Computed values

crystal & space group & system & theory & result & experimental value \\
\hline
LiBeSi & P63/mmc & - & PBEsol & E$_{form}$ -0.03 eV per atom & - \\
lithium radium lanthanum chloride (LiRaLaCl$_{6}$) & #143 & - & r²SCAN+rVV10 & average volume per atom 25.7 Å³ per atom & - \\
intermetallic BaCd$_{2}$In$_{2}$ & #139 & - & r2SCAN & ρ 6.77 g/cm3; E$_{compound}$ − E$_{competing}$ phases 17 meV/atom; atomisation energy per atom 2.22 eV per atom; total DOS at the Fermi energy 0.46 per eV per atom & - \\
CuGa$_{3}$As$_{2}$Se$_{2}$ & #115 & - & HSE06 & net magnetization 0.00 Bohr magnetons per atom & - \\
strontium magnesium carbide (SrMgC) & #62 & - & HSE06 & calculated E$_{g}$ 0.72 eV & - \\
lithium titanium sulfide (Li$_{2}$TiS$_{3}$) & #15 & - & r2SCAN & average volume per atom 16.2 Å³ per atom & - \\
ScSn4 & Cmcm & wavelength: 633, thickness: 10 & PBEsol, from the optical spectrum & Drude plasma energy ħω_p 5.68 eV & - \\
thallium samarium oxide (TlSmO$_{2}$) & #166 & - & r²SCAN+rVV10 & ρ 9.09 g/cm3; E$_{compound}$ − E$_{competing}$ phases 96 meV/atom & - \\
ScCl$_{2}$F & #71 & - & r2SCAN & average volume per atom 22.8 Å³ per atom & - \\
calcium cadmium antimonide (CaCd$_{2}$Sb$_{2}$) & #164 & - & r²SCAN+rVV10 & calculated E$_{g}$ 0.56 eV & - \\
Mg$_{2}$P$_{2}$Se$_{6}$ & #148 & - & r2SCAN & electron effective mass 0.64 m_e & - \\
intermetallic BaCo$_{2}$In$_{6}$Ga$_{3}$ & #191 & - & r2SCAN & average volume per atom 21.0 Å³ per atom & - \\
CaPdSb & F-43m & - & r2SCAN & E$_{form}$ -0.90 eV per atom & - \\
skutterudite-type NiSb$_{3}$ & - & - & r²SCAN with the coupling to phonons & γ (r2SCAN) 7.91 mJ/(mol K²) & - \\
NaCl-type LaO & - & - & r2SCAN & E$_{form}$ -3.06 eV per atom & - \\
indium telluride (InTe) & #164 & - & HSE06 & calculated E$_{g}$ 0.78 eV & InTe (tetragonal TlSe-type, I4/mcm): band gap = 0.4 eV (77 K, scanning tunnelling spectroscopy) \\
Mg6SbPN2 & P4/mmm & - & a calculation of effective masses (r²SCAN on HSE06's structure, without spin-orbit coupling) & hole effective mass in the lightest direction 0.28 m_e; largest principal effective mass of holes 15.99 m_e; splitting between the top two valence bands at the VBM 0.00 eV; minimum interband spacing to the next-higher band over near-edge electron states 0.00 eV; minimum energy spacing between the highest and second-highest valence bands near the band edge 0.00 eV; splitting between the spin-up and spin-down conduction band minima 0.00 eV & - \\
calcium hafnium oxide (Ca$_{2}$HfO$_{4}$) & #55 & - & r2SCAN & averaged effective mass of the heavier carrier type (electron or hole) 2.74 m_e; heavier-to-lighter carrier mean effective mass ratio 3.81 & - \\
strontium gold hydride (Sr$_{2}$AuH$_{3}$) & #164 & - & HSE06 & net magnetization 0.00 Bohr magnetons per atom & - \\
Cs$_{2}$AsP$_{2}$ & #69 & - & r2SCAN & largest principal effective mass of holes 1.804 m_e; splitting between the top two valence bands at the VBM 1.02 eV; electron Fermi surface complexity factor 1.2 & - \\
TlAgHfTe3 & Cmc21 & - & r2SCAN & net magnetization 0.00 Bohr magnetons per atom & - \\
Ti4NbC4N & R-3m & - & r2SCAN & ρ 5.62 g/cm3; atomisation energy per atom 7.17 eV per atom; total DOS at the Fermi energy 0.273 per eV per atom & - \\
ordered PbBr$_{0.5}$Cl$_{1.5}$ & #26 & - & DD-r²SCANH with spin-orbit coupling & DD-r²SCANH direct–fundamental gap difference E$_{g}$,dir − E$_{g}$ 0.21 eV & - \\
nickel beryllium silicide (Ni$_{3}$Be$_{2}$Si$_{4}$) & #164 & compare: mixture & BEEF-vdW against the same mixture & formation energy from competing phases (BEEF-vdW) 67 meV/atom & - \\